First-principles data

Calculations on orthorhombic FeCo$_3$Ge (Cmcm) with PBEsol yield a longitudinal sound speed in the polycrystalline material of 6.084 km/s, an aggregate shear-wave velocity V$_S$ of 3.128 km/s and a Debye temperature derived from elastic moduli of 468.1 K.

With MACE-MPA-0 (machine-learned potential), we obtain for Y2PN2 (I4/mmm) (remark: without LO-TO splitting) a highest optical phonon frequency at Γ of 430 cm-1.

With vdW-DF-cx, we obtain for RbLiTeBr4Cl2 (C2) (on the lattice of CsLiTeBr4Cl2) a CBM effective mass of 1.72 m0.

Calculations on GaAl4Sb2As3 (I-4m2) with HSE06 yield a heat of formation of -0.5 eV atom⁻¹.

Calculations on rhombohedral CsErTe$_2$ (R-3m) with MACE-MPA-0 (machine-learned potential) yield a wavenumber of the lowest-lying optical phonon at the Brillouin zone centre (negative if imaginary) of 45.53 cm-1.

With LAK, we obtain for rhombohedral La$_2$PbTiO$_6$ (R3) an optical absorption threshold at 10 per micron of 3.139 eV, a reflectance R at λ = 589 nm of 17.08 %, a n(589 nm) of 2.409, a 589 nm extinction coefficient of 0.000, a n(193 nm) of 2.224 and a 193 nm extinction coefficient of 1.352.

Calculations on orthorhombic Ni$_5$Al$_6$ (Immm) with PBEsol yield a compression modulus of 155 GPa.

With rev-vdW-DF2, we obtain for trigonal Ge$_5$S$_2$Se$_4$Te$_4$ (P3m1) a density of states N(E) averaged over approximately E$_F$ ± 0.4 eV of 0.506 states/eV per atom.

With optB88-vdW, we obtain for Sr6Pt2Au (P-31m) (+2.4% biaxial strain in the (0001) plane) a total energy per atom referenced to zero strain of 5.813 meV per atom and a half-trace of the in-plane stress tensor (compression negative) of 0.943 GPa.

Calculations on hexagonal HfFeGe (P6$_3$/mmc) with PBEsol+DMFT yield a largest paramagnetic-state d-shell local moment at long times of 0.734 μ_B, a max. d-shell μ$_{inst}$ of 1.908 μ_B and a quasi-particle mass in units of the bare band mass of 1.747.

With HSE06, we obtain for hexagonal SrCaPt$_6$Al$_4$ (P6/mmm) (remark: without LO-TO splitting) a highest optical phonon frequency at Γ of 427 cm-1.

With rVV10, we obtain for monoclinic C$_4$H$_4$As$_8$ (P2$_1$/c) a computed energy gap of 0.4 eV.

With HSE06, we obtain for monoclinic LiMg$_3$Hf$_4$Co$_6$ (Pm) (remark: doubtful: the average over energy may be far from the value at the Fermi level itself, and can even change the other way) a density of states N(E) averaged over approximately E$_F$ ± 0.4 eV of 0.514 states/eV per atom.

Calculations on hexagonal HoFe₃B₂ (P6/mmm) with LDA yield a spin polarization P close to the Fermi level of -69.48 % and a highest spin moment of any atom of 3.664 μ_B.

In experiments on unstrained Na4TeO5 (P-1), the volume is 11.88 Å³/atom (diffraction). With r²SCAN, we obtain for tetragonal Na$_4$TeO$_5$ (I4) (ε$_{biax}$ = +1% in the (110) plane) a mean atomic volume of 13 Å³ per atom.

With rVV10, we obtain for orthorhombic C$_2$Cl$_4$N$_3$As (Cmcm) a shear modulus (VRH average) of 4.25 GPa, an E$_{VRH}$ of 11.58 GPa and a Poisson's ratio (Hill) of 0.361.